Calculated properties

1. Cs₂NaInBr₄ (P2/m): HSE06 hybrid DFT (remark: without LO-TO splitting) top optical phonon 111 cm-1
2. BaPtZn (P-6m2): r2SCAN meta-GGA volume 26.1 Å³/atom
3. GeS₂ (I4/mcm): r2SCAN meta-GGA volume 19.4 Å³/atom; vs lab value: GeS2 (I-42d): volume = 22.88 Å³/atom (diffraction)
4. NaCa2TaO5 (Immm): HSE06 hybrid DFT (remark: without LO-TO splitting) top optical phonon 766 cm-1
5. Cs₂TlGaSe₆ (Cm): HISS volume 35.1 Å³/atom
6. beta-GaS (P6₃/mmc), +1.2% shear strain between [1-100] and [0001]: GW (G0W0 from HSE06) theoretical band gap 2.96 eV; vs lab value: unstrained GaS (P63/mmc): band gap = 2.5 eV
7. TiSn₂S₃Se₃ (P3m1), on the lattice of ZrSn2S3Se3: rVV10 (remark: without LO-TO splitting) top optical phonon 303 cm-1
8. V₄C₃ (Cmmm): vdW-DF2 (remark: doubtful: it includes the strain energy of another functional's geometry) energy of formation -0.46 eV/atom
9. Ga₅As₄Bi (Imm2): r2SCAN meta-GGA theoretical band gap 0.00 eV
10. ordered CuBS₁.₅Se₀.₅ (C2): r2SCAN meta-GGA lattice constant a 10.44 Å, lattice constant b 5.013 Å, lattice constant c 5.115 Å, density 4.567 g/cm³, mean distance to the nearest neighbour 2.041 Å, β of the conventional cell 118.4 °
11. CaAuZn₂Ge (I4mm): HSE06 hybrid DFT elastic constant C33 122.5 GPa, elastic constant C44 25.37 GPa, Poisson's ratio (Hill average) 0.321, longitudinal speed of sound in a polycrystal 3.864 km/s, transverse speed of sound in a polycrystal 1.984 km/s, elastic Debye temperature 244.8 K
12. ScFBrI (R3m): r2SCAN+rVV10 (remark: doubtful) hole mass (harmonic mean over directions) 0.605 m_e
13. TiTaNbIr (F-43m), -1.5% biaxial strain in the (001) plane, other dimensions held: HSE06 hybrid DFT lowest optical phonon at the zone centre (negative if imaginary) 164.2 cm⁻¹
14. Y₂VAu₃ (R3̄m): r2SCAN meta-GGA density of states within about 0.2 eV of the Fermi level 0.849 states/eV per atom, spin polarisation near the Fermi level 4.97 %, largest spin moment on one atom 2.787 μB
15. CdMgSe2 (Pmc21): DFT-LDA energy of formation -0.89 eV/atom
16. FeNiP (P4/nmm): HSE06 hybrid DFT (remark: doubtful) net moment 0.47 μB/atom
17. HfZrTiTe₆ (P312): BEEF-vdW theoretical band gap 0.00 eV
18. Sr₂CaSbBr₂Cl (P4/mmm): r2SCAN meta-GGA (remark: without LO-TO splitting) top optical phonon 193 cm-1
19. TiPdNiSi (F4̄3m): HSE06 hybrid DFT (remark: doubtful: it includes the strain energy of another functional's geometry) energy of formation -0.66 eV/atom
20. KNaMgTe₂ (I4̄m2): GW (G0W0 from r2SCAN) theoretical band gap 3.23 eV
21. Nb₃Ru₆Mn₂Fe (Immm): HSE06 hybrid DFT theoretical band gap 0.00 eV
22. Fe₂CoZn (P4mm): PET-OMat-S (machine-learned potential) (remark: doubtful: it relaxed to a cell whose proportions differ from the given one's by over 8%) elastic constant C44 96.29 GPa, Poisson's ratio (Hill average) 0.359
23. Cd₄SnSe₅ (I4/mmm), -1% uniaxial strain along [110]: MS1 density of states within about 0.2 eV of the Fermi level 0.161 states/eV per atom
24. ZrSe₂ (R3̄m): BEEF-vdW volume 28.5 Å³/atom
25. SrZrSi₂O₇ (C2): r2SCAN meta-GGA density 4.056 g/cm³, mean distance to the nearest neighbour 1.734 Å, lattice constant a 7.035 Å, lattice constant b 8.759 Å, lattice constant c 4.684 Å, β of the conventional cell 100.1 °
26. t-ZrO₂, +2% uniaxial strain along [001]: rigid-ion Morse (force field) (remark: doubtful) volume 11.2 Å³/atom; vs lab value: unstrained ZrO2 (P42/nmc): volume = 11.16 Å³/atom (diffraction)
27. Ga₇P₆As (R3m): DFT (PBEsol) energy of formation -0.39 eV/atom
28. NaCdBi (F-43m): HSE06 hybrid DFT theoretical band gap 0.00 eV
29. CaNi₂Si₂N (I4/mmm): r2SCAN meta-GGA energy of formation -0.84 eV/atom
30. ordered Mg₀.₅Cd₀.₂₅Zn₀.₂₅O (R3m), +3% uniaxial strain along [0001]: DFT (PBEsol) energy relative to the unstrained cell 6.938 meV/atom, uniaxial stress, positive in tension 7.584 GPa
31. LaInO₃ (P6₃/mmc), at 4 GPa: PBEsol0 theoretical band gap 4.32 eV
32. ordered Zn₀.₂₅Mg₀.₇₅Se₀.₂₅Te₀.₅S₀.₂₅ (Pm): r2SCAN meta-GGA density 3.786 g/cm³, mean distance to the nearest neighbour 2.524 Å, lattice constant a 5.969 Å, lattice constant b 4.272 Å, lattice constant c 8.677 Å, β of the conventional cell 90.29 °